{"formula": "Cu3Au-type MnNi3", "xc": "PET-OMat-S (machine-learned potential)", "volume [Å³/atom]": 11.2, "experimental value": "volume 11.60 Å³/atom (diffraction)"}
{"formula": "N4NbSc2Ta", "sg": "P3m1, trigonal", "case": "3 + 3 superlattice", "xc": "PET-MAD-S 1.6 (machine-learned potential)", "volume [Å³/atom]": 10.9}
{"formula": "C2CrV4Zr", "sg": "Amm2, orthorhombic", "case": "1 + 1 superlattice", "xc": "SevenNet-0 (machine-learned potential)", "remark": "doubtful: it relaxed to a cell whose proportions differ from the given one's by over 8%", "volume [Å³/atom]": 11.7}
{"formula": "Co2FeMn2Ni2Pt", "sg": "Amm2, orthorhombic", "case": "1 + 1 superlattice", "xc": "PBEsol", "volume [Å³/atom]": 11.4}
{"formula": "Ag4Ba2GeSiZn2", "sg": "Pmn2_1, orthorhombic", "case": "2 + 2 superlattice", "xc": "PBEsol", "volume [Å³/atom]": 22.1}
{"formula": "Cu2InGaO4", "sg": "R-3m", "case": "1 + 1 superlattice", "xc": "PBEsol", "volume [Å³/atom]": 12.3}
{"formula": "AgGaS2 (silver gallium sulfide)", "sg": "P-4m2, tetragonal", "xc": "TPSS", "volume [Å³/atom]": 21.9, "experimental value": "AgGaS2 (I-42d): volume 21.30 Å³/atom (diffraction)"}
{"formula": "InSe", "sg": "Pnnm", "xc": "r2SCAN", "volume [Å³/atom]": 27.7}
{"formula": "CV2", "sg": "P-3m1, trigonal", "xc": "PET-MAD-S 1.6 (machine-learned potential)", "volume [Å³/atom]": 10.7, "experimental value": "CV2 (Pbcn): volume 10.99 Å³/atom (diffraction)"}
{"formula": "AgAuMg2Y4", "sg": "P4/nmm, tetragonal", "case": "2 + 2 superlattice", "xc": "PBEsol", "volume [Å³/atom]": 24.2}
{"formula": "CuRh4", "sg": "I4/mmm, tetragonal", "xc": "MACE-MPA-0 (machine-learned potential)", "volume [Å³/atom]": 13.7}
{"formula": "Al2Co2NbRu2Ta", "sg": "P-4m2, tetragonal", "case": "1 + 1 superlattice", "xc": "PBEsol", "volume [Å³/atom]": 13.7}
{"formula": "NbP2 (niobium diphosphide)", "sg": "C2/m, monoclinic", "xc": "PET-MAD-S 1.6 (machine-learned potential)", "volume [Å³/atom]": 16.1}
{"formula": "O8Si2TiZr", "sg": "Pmma, orthorhombic", "case": "2 + 2 superlattice", "xc": "r2SCAN", "volume [Å³/atom]": 10.4}
{"formula": "CuLaSiZn2", "sg": "Imm2, orthorhombic", "xc": "PET-OMat-S (machine-learned potential)", "volume [Å³/atom]": 18.5}
{"formula": "Ce2IrPtSi2", "sg": "Imm2, orthorhombic", "case": "1 + 1 superlattice", "xc": "PET-OMat-S (machine-learned potential)", "volume [Å³/atom]": 20.8}
{"formula": "SrO2 (strontium peroxide)", "sg": "C2/c, monoclinic", "xc": "BEEF-vdW", "volume [Å³/atom]": 15.9, "experimental value": "SrO2 (I4/mmm): volume 13.76 Å³/atom (diffraction)"}
{"formula": "CsAg2I2Br", "sg": "Cmcm", "xc": "SevenNet-l3i5 (machine-learned potential)", "volume [Å³/atom]": 42.9}
{"formula": "GaIrRuTi", "sg": "F-43m, cubic", "case": "1 + 1 superlattice", "xc": "r2SCAN", "volume [Å³/atom]": 14.0}
{"formula": "hcp Y", "sg": "P63/mmc", "xc": "r2SCAN+SOC", "volume [Å³/atom]": 33.5, "experimental value": "volume 33.01 Å³/atom (diffraction)"}
{"formula": "AuB2", "sg": "P6/mmm", "xc": "PBEsol", "volume [Å³/atom]": 10.6, "experimental value": "volume 10.02 Å³/atom (diffraction)"}
{"formula": "Br4Cl2Cs2GeSn", "sg": "Cm, monoclinic", "case": "2 + 2 superlattice", "xc": "MACE-MPA-0 (machine-learned potential)", "volume [Å³/atom]": 38.8}
{"formula": "Cu4SnGeS2Te4", "sg": "Pmn21", "case": "2 + 2 superlattice", "xc": "PBEsol", "volume [Å³/atom]": 24.1}
{"formula": "Al2Co2Pt2TaTi", "sg": "P2/m, monoclinic", "case": "2 + 2 superlattice", "xc": "EAM (force field)", "volume [Å³/atom]": 14.7}